Computed values

formula & symmetry & experiment & functional & result \\
\hline
cubic Rh$_3$YC & Pm$\bar{3}$m & - & DFT (PBE) & density 9.37 g cm⁻³; energy above the convex hull of competing phases -52 meV atom⁻¹; cohesive energy (E$_{coh}$) 6.35 eV per atom; DOS at the Fermi level 0.10 per eV per atom \\
monoclinic NO2 & P21/c & NO2 (solid, Im-3): density = 1.979 g/cm³ (78 K) & r2SCAN+D4 & density 2.01 g cm⁻³; energy above the convex hull of competing phases -63 meV atom⁻¹ \\
CaWO4 & I41/a & - & HSE06 hybrid DFT & theoretical minimum direct energy gap 5.71 eV \\
monoclinic Bi$_2$La & C2/m & - & r2SCAN+rVV10 & density 9.62 g cm⁻³; energy above the convex hull of competing phases -18 meV atom⁻¹; cohesive energy (E$_{coh}$) 4.00 eV per atom; DOS at the Fermi level 0.39 per eV per atom \\
orthorhombic AlNiScSi & Cmc2$_1$ & - & DFT (PBE) & density 4.41 g cm⁻³; cohesive energy (E$_{coh}$) 4.93 eV per atom; DOS at the Fermi level 0.38 per eV per atom \\
trigonal BaAs$_2$O$_6$ & P$\bar{3}$1m & - & diffusion Monte Carlo on cohesion (with LDA's fixed nodes, against r2SCAN) & cohesive energy correction ΔE$_{coh}$ from diffusion quantum Monte Carlo 0.04 eV per atom \\
cubic ZrOS & - & volume = 15.40 Å³/atom (diffraction) & HSE06 hybrid DFT & atomic volume 15.4 A^3/atom \\
monoclinic Cr$_2$O$_5$ & C2/c & - & r2SCAN meta-GGA & atomic volume 9.5 A^3/atom \\